First-principles data

lithium niobium silver oxide (LiNb2AgO6) in R32, no. 155 by PBE => calculated E_gap 1.37 eV
GeSb2STe3, sheet by LAK => calculated E_gap 0.52 eV
pyrargyrite Ag3SbS3 in R3c, +2.4% biaxial strain in the (0001) plane by HSE06@PBE => calculated E_gap 1.16 eV; vs lab value: unstrained Ag3SbS3 (R3c): band gap = 1.91 eV (single crystal, 300 K, optical absorption edge)
Cd2TiSiO6 in Fm-3m by LDA => calculated E_gap 0.33 eV